compound  symmetry  system  theory  remark  mean atomic volume [Å³/atom]  experiment
trigonal BiCd₂AsS₆  P3̄1m, No. 162  P-31m order with 67% unlike pairs  PBE  -  25.7  -
YScInN3  P3m1  -  PET-OMAD-S (machine-learned potential)  -  12.6  -
monoclinic Ta₂O₅  C2/m, No. 12  -0.8% uniaxial strain along [010]  PBEsol  -  18.1  unstrained Ta2O5 (Pmmm): volume 12.73 Å³/atom (diffraction)
tetragonal Sb₂S₂Te  I4/mmm, No. 139  at 3 GPa  PBE+D3  -  24.7  -
B1 HfN  -  -2% uniaxial strain along [001]  PBE  -  11.5  unstrained HfN (Fm-3m): volume 11.53 Å³/atom (diffraction)
orthorhombic Ga₃As₂Sb  Imm2, No. 44  -1.5% biaxial strain in the (001) plane  PET-OMat-S (machine-learned potential)  -  25.3  -
B2 YMg  -  started as Pmma  PBEsol  -  26.6  volume 27.37 Å³/atom (diffraction)
trigonal NbLiNaS₂  P3m1, No. 156  -  vdW-DF-cx  -  19.6  -
tetragonal Al₂Ru₄NbTi  P4/mmm, No. 123  +2% biaxial strain in the (001) plane  r2SCAN  -  14.6  -
rock-salt GaN  Fm-3m  -  PBE  -  9.8  GaN (P63mc): volume 11.52 Å³/atom (diffraction)
YAlO3  R-3c  -  PBE  -  10.4  YAlO3 (P63/mmc): volume 12.34 Å³/atom (diffraction)
trigonal ordered Si₀.₅Ge₀.₅  P3̄m1, No. 164  -  MACE-MPA-0 (machine-learned potential)  -  21.9  -
orthorhombic Co₂C  Pnnm, No. 58  -  PBE  -  9.1  volume 9.38 Å³/atom (diffraction)
CaF2-type CoSi₂  -  -0.8% biaxial strain in the (001) plane  PBEsol  -  12.4  unstrained CoSi2 (Fm-3m): volume 12.87 Å³/atom (diffraction)
nevskite (BiSe)  -  -0.8% biaxial strain in the (0001) plane  LDA  -  28.0  unstrained BiSe (Fm-3m): volume 26.87 Å³/atom (diffraction)
orthorhombic VWCN  Pmm2, No. 25  at 4 GPa  PBE  -  9.6  -
Li2GeWO6  P4/m  -  PBE+U  -  10.4  -
In3Al2As2Sb3  Imm2  -  PBE  -  30.9  -
cubic ordered AlAs₀.₇₅P₀.₂₅  P4̄3m, No. 215  -  PBE  -  22.8  -
α-FeF₃  -  -  PET-OMat-S (machine-learned potential)  not the ground state  13.7  volume 12.98 Å³/atom (diffraction)
orthorhombic Ti₂HfPb₃O₉  Cmmm, No. 65  at 3 GPa  CHGNet 0.3.0 (machine-learned potential)  -  13.0  -
tetragonal VTiCa₂O₆  P4/mmm, No. 123  at 1.5 GPa  PBEsol  -  10.9  -
Mg2PbZn3Te6  P3m1  -  PBEsol  -  32.2  -
hexagonal AlB₂N₃  P6₃mc, No. 186  -  LDA  -  7.3  -
Mg2Pb  Fm-3m  -  PBEsol  -  26.5  volume 26.38 Å³/atom (293 K, diffraction)
monoclinic V₂NbTaO₁₀  Pm, No. 6  -1.2% biaxial strain in the (100) plane  PBEsol  -  12.8  -
orthorhombic Zr₂PbSrO₆  Pmm2, No. 25  at 5 GPa  PBE  -  14.3  -
trigonal Sn₂SSeTe₂  P3m1, No. 156  -  r²SCAN+rVV10  -  28.2  -
cubic ordered LiMg₀.₅Cd₀.₅  Fm3̄m, No. 225  -  PET-MAD-S 1.6 (machine-learned potential)  -  18.2  -
cubic perovskite AlBiO3  Pm-3m  -  PBEsol  -  10.6  -
tetragonal NbTaSrLi₂O₇  I4mm, No. 107  -  PBE  -  12.2  -
rhombohedral ZnGeN₂  R3m, No. 160  -  PBEsol  -  11.5  ZnGeN2 (Pna21): volume 11.40 Å³/atom (diffraction)